Simulation summary

Ti2SnS3Se3 (space group P3m1) by r²SCAN+D3(BJ) → cell volume per atom 21.9 A^3/atom
Ag2BiAsO6 (space group C2), +1.2% uniaxial strain along [100] by PET-OMat-S (machine-learned potential) → cell volume per atom 14.5 A^3/atom
RhAl6Ge2 (space group #189) by LDA → cell volume per atom 15.9 A^3/atom
ordered Zr0.5Ti0.5Te2 (space group #12) by HSE06+D3(BJ) → cell volume per atom 26.2 A^3/atom
TaZr3Mo3Al (space group #146) by vdW-DF2 → cell volume per atom 19.6 A^3/atom
AgBSnO4 (space group #82) by MACE-MPA-0 (machine-learned potential) → cell volume per atom 13.9 A^3/atom
ScZrTi2P2 (space group #107) by optB88-vdW → cell volume per atom 16.5 A^3/atom
In2Ga2AlN5 (space group #160) by LDA → cell volume per atom 12.6 A^3/atom
Fe3Ge (space group #225), uniaxially strained by -2.4% along [111] by GGA-PBEsol → cell volume per atom 11.0 A^3/atom [experiment: unstrained Fe3Ge (P63/mmc): volume 12.21 Å³/atom (diffraction)]
In3NPAs (space group #44) by r²SCAN → cell volume per atom 22.7 A^3/atom
GaAlB2N4 (space group Amm2), -2.25% biaxial strain in the (001) plane by r²SCAN → cell volume per atom 8.0 A^3/atom
YPtSn (space group #186) by r²SCAN+SOC → cell volume per atom 22.1 A^3/atom